tetragonal SrZrO3 was studied in vdW-DF, where its V/N equals 14.7 Å³/atom. Experiment gives SrZrO3 (Pnma) a volume of 13.79 Å³/atom (diffraction).

Within DFT-PBE, LuCr6Ge6 (P6/mmm) is found to have a maximum atom-resolved spin moment of 0.000 μ_B.

Within DFT-PBEsol, anti-Ruddlesden-Popper Sr4Sb2O is found to have a mh* (harmonic average over directions) of 0.259 m0, a polycrystalline shear modulus in the Voigt-Reuss-Hill approximation of 29.77 GPa, a Hill-averaged Young's modulus of 73.25 GPa, a second-order elastic constant C11 of 95.10 GPa and a second-order elastic constant C12 of 21.42 GPa.

Se (Pbam) was studied in PBE+D3(BJ), where its V/N equals 22.1 Å³/atom. Experiment gives Se (P21/c) a volume of 30.13 Å³/atom (diffraction).

Within DFT-PBE, the yttrium gallium oxide YGaO3 (R-3c) is found to have a calculated minimum direct band gap of 3.710 eV.

Within HSE06@PBE, the sodium sulfide Na2S (P6_3/mmc) (pressure: 8 GPa) is found to have a calculated bandgap energy of 3.36 eV.

Within DFT (LDA), the chromium molybdenum nitride CrMoN2 (P-3m1) (P-3m1 site ordering, fraction of unlike pairs = 62%) (remark: doubtful) is found to have a magnetization M of 0.00 μ_B/atom.

Within RPBE, AgAu2In (F-43m) is found to have a near-Fermi-level density of states (DOS, window half-width ≈ 0.2 eV) of 0.291 states/eV per atom and an average electron speed at the Fermi level of 12.52 10⁵ m/s.

Within PET-OMat-S (machine-learned potential), intermetallic Fe3PtNi3 (R3m) (biaxially strained by +2.4% in the (0001) plane) is found to have an E_strain of 12.61 meV/atom and a half-trace of the in-plane stress tensor (compression negative) of 6.593 GPa.

Sn2GeSi3N8 (Pm) (biaxially strained by -2% in the (001) plane) was studied in SevenNet-l3i5 (machine-learned potential), where its V/N equals 12.7 Å³/atom.

Within DFT (r2SCAN), HfZrO4 (P-4m2) is found to have a calculated bandgap energy of 4.65 eV.

Within DFT-PBEsol, a 2D sheet of gallium telluride GaTe (isotropic in-plane strain of +0.5%) is found to have a ⟨dNN⟩ of 2.547 Å, a height difference Δz between the highest and lowest atoms of 5.428 Å, a smallest first-neighbour distance of gallium of 2.432 Å and a d_max from Ga to its first coordination shell of 2.684 Å.

ordered MnSe0.5Te0.5 (R-3m) (in the Mn2STe lattice) was studied in DFT-PBEsol, where its magnetization M equals 0.00 μ_B/atom.

the sodium manganese gold oxide Na4MnAuO5 (Cmcm) was studied in PBE+U, where its unit cell dimension a equals 9.647 Å, its unit-cell edge length b equals 5.982 Å and its cell length c equals 10.39 Å.

Within DFT-PBE, the hafnium nickel silicide Hf3Ni2Si3 (Cmcm) (biaxially strained by -3% in the (001) plane) is found to have a near-Fermi-level density of states (DOS, window half-width ≈ 0.4 eV) of 0.515 states/eV per atom.

Within DFT (LDA), the calcium manganese nitride CaMnN2 (P6_3/mmc) (ferromagnetic (0001) sheets with alternating magnetization) (remark: doubtful: it includes the strain energy of another functional's geometry) is found to have an energy relative to the FM-initialized state of -6.50 meV per Mn atom.

Within DFT-PBEsol, BaSnO2Cl2 (P4mm) is found to have a ΔHf of -1.69 eV per atom.

intermetallic RuCoAg2 (Fm-3m) was studied in DFT-PBE, where its near-Fermi-level density of states (DOS, window half-width ≈ 0.2 eV) equals 1.135 states/eV per atom, its average electron speed at the Fermi level equals 2.841 10⁵ m/s, its spin polarization near the Fermi level equals -70.28 %, its maximum atom-resolved spin moment equals 1.893 μ_B, its Drude plasma energy ħω_p averaged over directions equals 5.157 eV and its ρ × λ (directional average) equals 7.816 10⁻¹⁶ Ω m².

Within SevenNet-l3i5 (machine-learned potential), cubic InAs (F-43m) (biaxially strained by +2% in the (110) plane) is found to have an E_strain of 6.390 meV/atom and a half-trace of the in-plane stress tensor (compression negative) of 1.720 GPa.

Within DFT-PBE, the scandium palladium carbide ScPdC2 (P4/nmm) is found to have a mass per unit volume of 5.953 g cm⁻³, a ⟨dNN⟩ of 1.779 Å, a unit cell dimension a of 3.624 Å, a cell length c of 7.449 Å and an average nearest-neighbor distance at the 8-coordinate Pd site of 2.414 Å.

cubic BaTiO3 (Pm-3m) (Pm-3m starting model) was studied in GW (G₀W₀@PBE), where its calculated bandgap energy equals 3.06 eV. Experimentally, it has a band gap of 3.41 eV (thermal gap from high-temperature equilibrium conductivity (above 600 C), conductivity minimum vs PO2).

intermetallic Fe6CoNi (Amm2) was studied in PET-OMat-S (machine-learned potential) (remark: without LO-TO splitting), where its highest phonon wavenumber at q = 0 (without LO–TO splitting) equals 302 cm-1.

Within PET-OMat-S (machine-learned potential), HfSi3C4 (P3m1) is found to have a bulk modulus K of 179 GPa.

CdSnSTe (R3m) was studied in MACE-MPA-0 (machine-learned potential), where its ΔHf equals -0.37 eV per atom.

tetrataenite (FeNi) was studied in DFT-PBEsol, where its magnetization M equals 1.58 μ_B/atom. In the lab, Fe0.5Ni0.5 (alloy, Fm-3m) shows a saturation moment per atom of 1.65 μB (magnetisation).

Within DFT-PBE, WMo3S8 (P-6m2) (remark: doubtful: it includes the strain energy of another functional's geometry) is found to have a ΔHf of -0.90 eV per atom.

Within rev-vdW-DF2, Nb2S3Te (P3m1) is found to have a ΔHf of -1.00 eV per atom.

Within optB88-vdW, ScInSi2O7 (C2) (pressure: 3 GPa) is found to have a mh* (harmonic average over directions) of 2.250 m0.

the potassium tantalum niobium oxide K2TaNbO6 (P4/mmm) was studied in WC (remark: doubtful), where its mh* (harmonic average over directions) equals 1.828 m0.

SrSbSe2F (P4/nmm) (biaxially strained by +1.2% in the (001) plane) was studied in PBE+D3(BJ), where its E_strain equals 2.328 meV/atom and its half-trace of the in-plane stress tensor (compression negative) equals 1.341 GPa.

Within MACE-MPA-0 (machine-learned potential), intermetallic SrZn13 (Fm-3c) (biaxially strained by -1% in the (001) plane) is found to have a V/N of 16.4 Å³/atom. As measured, unstrained SrZn13 (Fm-3c) has a volume of 16.37 Å³/atom (diffraction).

Within DFT-PBE, hexagonal Li3P (P63/mmc) is found to have a second-order elastic constant C33 of 104.8 GPa and a second-order elastic constant C44 of 25.08 GPa.